Computed values

Rb2GeF6 (P-3m1) was studied in HSE06, where its calculated direct band gap equals 8.65 eV.
Within the Hubbard-I limit (on PBEsol, with multiplets scaled to measurement), EuYTiO5 (P2_1/m) is found to have an ECT (VB → 4f) of 3.41 eV and a Ln valence from DFT+Hubbard-I of 3.
TmGaO3 (P63/mmc) was studied in r2SCAN (remark: 4f moments left out), where its magnetic moment equals 0.00 μB per atom.
Within r2SCAN, Rb3BiF6 (P-31c) is found to have a mass per unit volume of 4.24 g/cc and an atomisation energy per atom of 3.73 eV/atom.
Within r2SCAN, Sc3Ti2Ir3 (P6_3/mcm) is found to have an atomic volume of 17.6 Å^3/atom.
Within r2SCAN, GdFe4Ga2Al6 (Immm) is found to have a largest atomic magnetic moment of 7.19 Bohr magnetons, a spontaneous magnetization of 0.01 T, a spin polarization ratio at the Fermi energy (absolute value) of 36 % and an energetic preference for ferromagnetism over the lowest-lying alternative ordering of -25 meV per magnetic atom.
Within r2SCAN, EuScReH6 (F-43m) is found to have a mass per unit volume of 7.23 g/cc, an E_compound − E_competing phases of 13 meV per atom, an atomisation energy per atom of 3.61 eV/atom and a density of states at the Fermi level of 0.16 per eV per atom.
MnHf2O6 (P4_2/mnm) was studied in PBE, where its calculated electronic band gap equals 1.27 eV.
TiNiGe (P6_3/mmc) was studied in r2SCAN, where its G equals 81 GPa and its E-modulus equals 208 GPa.
Within r2SCAN, Hf4ZrO10 (R-3m) is found to have a G of 121 GPa and an E-modulus of 316 GPa.
Within HSE06, YAg2BS4 (I-42m) is found to have a calculated electronic band gap of 0.88 eV.
Ba2SbO4 (I4/mmm) was studied in r²SCAN+rVV10, where its magnetic moment equals 0.00 μB per atom.